{"compound": "half-Heusler ZnLiAs", "space_group": "F-43m", "method": "r2SCAN+rVV10", "volume [Å³ per atom]": 17.0}
{"compound": "CuLu₂LiSe₄", "space_group": "Pmc2₁", "method": "r²SCAN", "volume [Å³ per atom]": 22.9}
{"compound": "Sc6Ti20WC26", "space_group": "Imm2", "method": "r²SCAN", "volume [Å³ per atom]": 10.8}
{"compound": "Nb₃Ni₅O₁₂", "space_group": "R3", "method": "r2SCAN+U", "volume [Å³ per atom]": 10.7}
{"compound": "λ-Ta₂O₅", "method": "HSE", "volume [Å³ per atom]": 12.3, "expt.": "Ta2O5 (Pmmm): volume 12.73 Å³/atom (diffraction)"}
{"compound": "Zr₂Th₄BeCl₁₂", "space_group": "P-1", "method": "r2SCAN+rVV10", "volume [Å³ per atom]": 27.6}
{"compound": "CaLi₂O₂", "space_group": "P6₃/mmc", "method": "r²SCAN", "volume [Å³ per atom]": 10.4}
{"compound": "MgHgIn4Se8", "space_group": "Pm", "method": "r2SCAN+rVV10", "volume [Å³ per atom]": 27.5}
{"compound": "Sc₄Cs₂S₅", "space_group": "P-1", "system": "treated as non-magnetic", "method": "r2SCAN+rVV10", "volume [Å³ per atom]": 31.7}
{"compound": "MoTeO₆", "space_group": "C2/c", "method": "r2SCAN+U", "volume [Å³ per atom]": 12.1}
{"compound": "Hf₂ScRbTe₆", "space_group": "P-31m", "method": "r2SCAN+rVV10", "volume [Å³ per atom]": 38.4}
{"compound": "Au₄Ru₃V₉", "space_group": "P4mm", "method": "r²SCAN", "volume [Å³ per atom]": 14.4}
{"compound": "L11 CuNi", "method": "r²SCAN", "volume [Å³ per atom]": 10.9}
{"compound": "W5Ge3", "space_group": "P4/mmm", "method": "r²SCAN", "volume [Å³ per atom]": 16.5}
{"compound": "Re₂W₅O₂₂", "space_group": "C2", "method": "r2SCAN+U+rVV10", "volume [Å³ per atom]": 13.9}
{"compound": "Zn₂CuO₃", "space_group": "Imm2", "method": "r²SCAN", "volume [Å³ per atom]": 11.2}
{"compound": "B₃C₃N₂", "space_group": "P-6m2", "method": "r²SCAN", "volume [Å³ per atom]": 9.9}
{"compound": "α-Ti₄Bi₂O₁₁", "method": "r²SCAN", "volume [Å³ per atom]": 12.3, "expt.": "volume 12.20 Å³/atom (diffraction)"}
{"compound": "ZrCo3B2", "space_group": "R-3m", "method": "r²SCAN", "volume [Å³ per atom]": 10.0, "expt.": "ZrCo3B2 (P6/mmm): volume 10.39 Å³/atom (diffraction)"}
{"compound": "La₈Li₂Si₆O₂₅", "space_group": "P3", "method": "r²SCAN", "volume [Å³ per atom]": 13.8}
{"compound": "CdLi₂SiTe₄", "space_group": "I-4", "method": "HSE06+D3", "volume [Å³ per atom]": 28.7}
{"compound": "Pt₉MnK₂Si₅", "space_group": "C2", "method": "GGA-PBEsol", "volume [Å³ per atom]": 18.4}
{"compound": "W₄Zr₃Hf₃N₆S₈Br₄F₂", "space_group": "P3", "method": "r²SCAN", "volume [Å³ per atom]": 19.3}
{"compound": "Cu2Si2O5", "space_group": "P1", "method": "r2SCAN+U+rVV10", "volume [Å³ per atom]": 14.2}
{"compound": "cubic Gd₂Ge₂O₇", "method": "HSE", "volume [Å³ per atom]": 11.3, "expt.": "Gd2Ge2O7 (P1): volume 13.02 Å³/atom (diffraction)"}
{"compound": "Ba3HSi5B7O24", "space_group": "P1", "method": "r²SCAN", "volume [Å³ per atom]": 11.7}
{"compound": "CuS", "space_group": "R-3m", "system": "treated as non-magnetic", "method": "r²SCAN", "volume [Å³ per atom]": 17.4, "expt.": "CuS (P63/mmc): volume 16.82 Å³/atom (55 K, diffraction)"}
{"compound": "CaSi₂Se₅", "space_group": "Cmce", "method": "r²SCAN", "volume [Å³ per atom]": 28.8}
{"compound": "Hf₁₂CsC₃N₁₂", "space_group": "C2/m", "method": "GGA-PBEsol", "volume [Å³ per atom]": 14.9}
{"compound": "CsGaTeS", "space_group": "Cc", "method": "r²SCAN", "volume [Å³ per atom]": 37.4}
{"compound": "Sc5SiTe5", "space_group": "C2/m", "method": "r2SCAN+rVV10", "volume [Å³ per atom]": 26.1}
{"compound": "Ni23Ge6Se4", "space_group": "Amm2", "method": "r2SCAN+rVV10", "volume [Å³ per atom]": 12.3}